## GdCo12Cu [No. 226]
PBE+U results
magnetic moment per atom: 0.81 Bohr magnetons per atom

## MgRuO3 [No. 148]
PBE results
magnetic moment per atom: 0.40 Bohr magnetons per atom

## K4MoCO6 [C2]
PBEsol results
magnetic moment per atom: 0.17 Bohr magnetons per atom

## Sr2Sn2VO6 [No. 64]
PBE+U results
magnetic moment per atom: 0.00 Bohr magnetons per atom

## C14 Laves phase TiFe2 [No. 194]
PBEsol results
magnetic moment per atom: 0.37 Bohr magnetons per atom

## antiperovskite Mn3GaC [Pm-3m]
PBEsol results
magnetic moment per atom: 0.78 Bohr magnetons per atom
lab value: saturation moment per atom 0.6622 μB (powder, in a saturating field, 4.2 K, high-field magnetisation)

## Y2CrFeO6 [No. 14]
PBE+U results
magnetic moment per atom: 0.20 Bohr magnetons per atom

## MnHfO3 [No. 161], (0001) plane strained biaxially by +0.75%
PBE results
magnetic moment per atom: 0.00 Bohr magnetons per atom